Computed values

formula & symmetry & system & observed & functional & remark & calculated smallest direct gap [eV] \\
\hline
Pb2V2O7 & Fd-3m & - & - & DFT-PBEsol & - & 0.264 \\
defect chalcopyrite ZnGa2Se4 & - & +1% equibiaxial strain in (001) & unstrained ZnGa2Se4 (defect chalcopyrite, I-4): band gap 2.2 eV (298 K, approximate) & DFT-PBE & - & 1.573 \\
trigonal Ga1 In3 S1 Se3 & P3m1 & (0001) biaxial strain, ε_∥ = +1%, ε_⊥ = 0 & - & DFT-HSE06 & - & 1.078 \\
KLaTi2O6 & Amm2 & +2% uniaxial strain along [001] & - & DFT-HSE06 & - & 4.207 \\
hexagonal As1 Cs1 I2 Sr2 & P-6m2 & - & - & GW (G₀W₀@LDA) & - & 1.054 \\
tetragonal As3 Ga4 N1 & I-42m & - & - & RPBE & doubtful: the gap is so narrow that the bands may be crossed or inverted & 0.049 \\
rhombohedral B1 Br1 N2 Sr2 & R-3m & -2% equibiaxial strain in (0001) & - & r²SCANh & - & 4.252 \\
orthorhombic InS & Pnnm & [100]–[001] shear strain: +3% & unstrained InS (Pnnm): smallest direct gap 2.44 eV (single crystal, 300 K, optical measurements) & HSE06@PBE & - & 2.276 \\
cubic perovskite SrZrO3 & - & - & - & DFT-PBE & - & 3.643 \\
Mg4SeTe3 & P3m1 & +1% biaxial strain in the (0001) plane & - & DFT (LDA) & - & 1.756 \\
Mo2SSe3 & Pmn21 & - & - & r²SCAN+rVV10 & - & 1.371 \\
4H-SiC & - & - & SiC (cubic, F-43m): smallest direct gap 6.0 eV (300 K) & HSE06+D3(BJ) & - & 4.422 \\